We ran r2SCAN on NaMgSb (space group P4/nmm, no. 129) and found that its formation energy is -0.65 eV/atom. We ran optB88-vdW on Ti₄Co₃Cu (space group Pmmm, no. 47) (remark: doubtful: it includes the strain energy of another functional's geometry) and found that its formation energy is -0.33 eV/atom. We ran HSE06 on In3SeS (space group P2/m) and found that its formation energy is -0.41 eV/atom. We ran r2SCAN on SrAg₂Si₂ (space group I4/mmm, no. 139) and found that its formation energy is -0.31 eV/atom. When Nb₅Au (space group P4/mmm, no. 123) is calculated with PET-OMat-S (machine-learned potential), the formation energy is -0.03 eV/atom. When HfVTi₂N₄ (space group I4/mmm, no. 139) is calculated with r2SCAN (remark: not the ground state; doubtful), the formation energy is -1.70 eV/atom. We ran r2SCAN on HfAuIn (space group F4̄3m, no. 216) and found that its formation energy is -0.52 eV/atom. We ran PET-OMAD-S (machine-learned potential) on RhAl₃ (space group Pm3̄n, no. 223) and found that its formation energy is -0.58 eV/atom. We ran vdW-DF-C09 on Mg₃Sc₆Hf₂Ti (space group Cmmm, no. 65) and found that its formation energy is -0.01 eV/atom. When La₃Bi₂Se (space group Immm, no. 71) is calculated with PET-OMAD-S (machine-learned potential), the formation energy is -1.23 eV/atom. When Ca₃GeO₅ (space group P4̄3m, no. 215) is calculated with r²SCAN+rVV10, the formation energy is -2.84 eV/atom. When ZnGa2Se2S2 (space group C2) is calculated with HSE06, the formation energy is -0.81 eV/atom. We ran r2SCAN on NiZrF₆ (space group R3̄, no. 148) and found that its formation energy is -3.35 eV/atom. When ZrNb₂N₃ (space group R32, no. 155) is calculated with r2SCAN, the formation energy is -1.48 eV/atom. We ran PBEsol on TaSi3CGe3 (space group Pmm2) and found that its formation energy is 0.28 eV/atom. We ran PET-MAD-S 1.6 (machine-learned potential) on SrNaN (space group Cmcm, no. 63) and found that its formation energy is -0.04 eV/atom. We ran HSE06+D3(BJ) on As2Se3 (space group P-3m1) and found that its formation energy is -0.09 eV/atom. Experimentally, As2Se3 (P21/c) has a formation enthalpy of -85.9 kJ/mol (at 298 K, by fluorine combustion calorimetry). We ran MS2 on Cd₆S₅Se (space group P31m, no. 157) (remark: doubtful: it includes the strain energy of another functional's geometry) and found that its formation energy is -0.61 eV/atom. We ran optPBE-vdW on scheelite SrWO₄ and found that its formation energy is -2.91 eV/atom. Measurements on it find a formation enthalpy of -1639.7 kJ/mol (tetragonal, 298 K). When Ta5Pd2 (space group I4/mmm) is calculated with HSE06, the formation energy is -0.30 eV/atom. We ran PET-OMat-S (machine-learned potential) on BeAg₂SnS₄ (space group I4̄2m, no. 121) and found that its formation energy is -0.42 eV/atom. We ran LDA on NbSi (space group Fm-3m) (remark: doubtful: it includes the strain energy of another functional's geometry) and found that its formation energy is -0.25 eV/atom. When IrGa (space group P63/mmc) is calculated with r2SCAN, the formation energy is -0.23 eV/atom. In the lab, IrGa (Pm-3m) shows a formation enthalpy of -86.6 kJ/mol (298 K, direct synthesis calorimetry). We ran PBEsol on InLaPt₂Al₂ (space group P3̄m1, no. 164) and found that its formation energy is -0.83 eV/atom.